First-principles data

According to HSE06, Y2Ni3ZnGe4 (#115) (pressurized to 8 GPa) has a volume of 15.3 Å³/atom.
At the PBEsol level, YCo3Ni2 (#191) (parallel spin alignment) shows a volume of 13.1 Å³/atom.
At the PET-OMat-S (machine-learned potential) level, K3WO4F (P-43m) shows a volume of 21.1 Å³/atom.
At the r2SCAN level, CoB (#141) ((001) in-plane biaxial strain of -1%) shows a volume of 7.6 Å³/atom. In the lab, unstrained CoB (Pnma) shows a volume of 7.86 Å³/atom (diffraction).